{"compound": "RePtNiGa", "space_group": "F-43m", "method": "GGA-PBE", "remark": "not the ground state", "calculated band gap [eV]": 0.00}
{"compound": "IrPtCu9Al", "space_group": "Imm2", "system": "(001) plane strained biaxially by -4.5%, remaining dimensions unchanged", "method": "PW91", "calculated band gap [eV]": 0.00}
{"compound": "InGaBi2", "space_group": "P4/mmm", "system": "+4.5% biaxial strain in the (001) plane", "method": "DFT-LDA", "calculated band gap [eV]": 0.00}
{"compound": "ordered Ga0.625Al0.375N", "space_group": "Cm", "system": "-1.5% uniaxial deformation along [001]", "method": "PBE+D4", "calculated band gap [eV]": 2.77}
{"compound": "Al5Sb4As", "space_group": "I-4", "method": "GW (G₀W₀@PBE)", "calculated band gap [eV]": 1.69}
{"compound": "V3Mo", "space_group": "Fm-3m", "method": "GGA-PBEsol", "calculated band gap [eV]": 0.00}
{"compound": "WMo2VSe8", "space_group": "P-6m2", "system": "under biaxial strain of +0.5% in the (0001) plane", "method": "r2SCAN+rVV10", "calculated band gap [eV]": 0.00}
{"compound": "HfTiO4", "space_group": "P-421m", "system": "+4.5% shear strain between [100] and [001]", "method": "optB88-vdW", "calculated band gap [eV]": 2.28, "observed": "HfTiO4 (orthorhombic, Pbcn): optical gap = 3.42 eV (nanostructure, nanocrystalline sputtered film, allowed indirect transition, optical transmission)"}
{"compound": "omeiite (OsAs2)", "system": "under biaxial strain of +1% in the (010) plane", "method": "HSE06@PBE", "calculated band gap [eV]": 1.19, "observed": "OsAs2 (Pnnm): optical gap = 0.9 eV (at 300 K, by optical reflection, on a polycrystal)"}
{"compound": "Pb2ZrTiO6", "space_group": "Fm-3m", "method": "HSE03", "calculated band gap [eV]": 3.62}
{"compound": "Ag2Ni3", "space_group": "R-3m", "method": "r²SCAN", "calculated band gap [eV]": 0.00}
{"compound": "ZnHgSeTe", "space_group": "Pmm2", "system": "under biaxial strain of -1% in the (100) plane", "method": "PBE+D3", "remark": "doubtful: so small a gap may close between the k-points", "calculated band gap [eV]": 0.03}
{"compound": "RbLiNb2O6", "space_group": "R3", "method": "HSE06@PBE", "calculated band gap [eV]": 5.95}
{"compound": "YCuTe2", "space_group": "P3m1", "system": "+2.4% biaxial strain in the (10-10) plane", "method": "GGA-PBEsol", "calculated band gap [eV]": 0.28, "observed": "unstrained YCuTe2 (low-temperature trigonal, P-3m1): band gap = 0.6 eV (ceramic)"}
{"compound": "CuAl2-type CrSb2", "space_group": "I4/mcm", "system": "antiferromagnetic order between adjacent (001) planes", "method": "WC", "calculated band gap [eV]": 0.00, "observed": "CrSb2 (orthorhombic marcasite, Pnnm): band gap = 0.14 eV (electrical resistivity)"}
{"compound": "HfSnSi2O8", "space_group": "P2", "method": "r²SCAN", "calculated band gap [eV]": 4.33}
{"compound": "LiInF4", "space_group": "R-3m", "system": "at 2.5 GPa", "method": "LDA (VWN)", "calculated band gap [eV]": 3.68}
{"compound": "SnGe2HfO8", "space_group": "Cmm2", "method": "HSE06@PBE", "calculated band gap [eV]": 3.60}
{"compound": "ordered SnS0.5Se0.5", "system": "nanosheet, using the Ge2SSe cell parameters", "method": "PBE0@PBE", "calculated band gap [eV]": 2.16}
{"compound": "Y2TaNbO8", "space_group": "C222", "system": "at 6 GPa", "method": "HSE06@PBE", "calculated band gap [eV]": 4.09}
{"compound": "Sn3S4Se2", "system": "nanosheet", "method": "HSE", "calculated band gap [eV]": 1.78}
{"compound": "Ca2TiSiO6", "space_group": "P4/mmm", "system": "P4/mmm order with 33% unlike pairs", "method": "r2SCANh", "calculated band gap [eV]": 2.93}
{"compound": "InS", "system": "nanosheet, biaxially strained in plane by -1%", "method": "rSCAN", "calculated band gap [eV]": 2.34}
{"compound": "ordered Al0.75Ga0.25N", "space_group": "Pm-3m", "method": "r2SCAN+D3(BJ)", "calculated band gap [eV]": 2.53, "observed": "Al0.75Ga0.25N (alloy, wurtzite, P63mc): band gap = 5.25 eV (film, 300 K, deep-UV photoluminescence)"}